r2SCAN run on TiTa₂NbC₄ (C2/m) finished: density of states within about 0.2 eV of the Fermi energy = 0.311 states/eV per atom
optB88-vdW run on CoPd (P6̄m2) (remark: doubtful: it includes the strain energy of another functional's geometry) finished: ΔH_f = 0.12 eV/atom
r2SCAN run on ordered Hf₀.₅Ti₀.₅O₂ (I4₁/a) finished: calculated energy band gap = 3.70 eV; vs expt.: Hf0.5Ti0.5O2 (orthorhombic, Pbcn): optical gap 3.42 eV (film, annealed, indirect allowed transition, XPS Hf:Ti 0.38:0.62, optical absorption)
LDA run on CuCoS₂ (P6̄m2) finished: total magnetic moment per atom = 0.40 μB/atom
PBEsol run on macedonite (PbTiO₃) (remark: without LO-TO splitting) finished: highest Γ-point phonon frequency = 652 cm-1; vs expt.: highest zone-centre phonon 794 cm⁻¹ (tetragonal, single crystal, A1(LO3) mode, Raman)
PBE run on ordered Sc₀.₈Ga₀.₂N (C2/m) finished: ε_s = 62.8
PBE+D3(BJ) run on RbO₄Cl (F4̄3m) finished: average volume per atom = 18.8 Å^3/atom; vs expt.: volume 18.65 Å³/atom (diffraction)
optB88-vdW run on NbC (P6̄m2) finished: average volume per atom = 11.8 Å^3/atom; vs expt.: NbC (Fm-3m): volume 11.16 Å³/atom (diffraction)
r2SCAN run on ordered Zr₀.₅Ti₀.₅Si₂ (C2/m), under biaxial strain of +1% in the (010) plane finished: maximum distance from Si to its first-shell neighbors = 2.907 Å, relative change in the (010) interplanar spacing = -0.623 %
PBE+D3(BJ) run on ordered CuGa₀.₅Al₀.₅Te₂ (I4̄), under uniaxial strain of +1.2% in the [100] direction finished: electron effective mass = 0.05 mₑ
r2SCAN run on SnP (P63/mmc), started as NiAs type (remark: doubtful) finished: density of states within about 0.2 eV of the Fermi energy = 0.219 states/eV per atom
MACE-MPA-0 (machine-learned potential) run on Pb₂GaNbO₆ (Amm2) finished: lowest ω_opt(Γ) (< 0 if imaginary) = 44.85 cm-1
MACE-MPA-0 (machine-learned potential) run on K2SbNbO6 (Fm-3m) finished: Voigt–Reuss–Hill shear modulus = 108.7 GPa, E_VRH = 262.3 GPa, C11 = 327.1 GPa, C12 = 59.76 GPa, C44 = 94.67 GPa, Poisson's ratio (Voigt–Reuss–Hill average) = 0.206
PET-OMat-S (machine-learned potential) run on HfWO₅ (Pmn2₁) finished: lowest ω_opt(Γ) (< 0 if imaginary) = -60.33 cm-1
EAM (force field) run on FePdNi₆ (P4/mmm), under biaxial strain of +3% in the (001) plane finished: E_strain = 7.762 meV/atom, average of the two in-plane principal stresses (tension taken as positive) = 3.065 GPa
PBEsol run on β-Si₃N₄, under +4.5% shear between [112̄0] and [11̄00] finished: average distance from each atom to its closest neighbor = 1.735 Å, shortest Si–neighbor distance in the first coordination shell = 1.729 Å, maximum distance from Si to its first-shell neighbors = 1.752 Å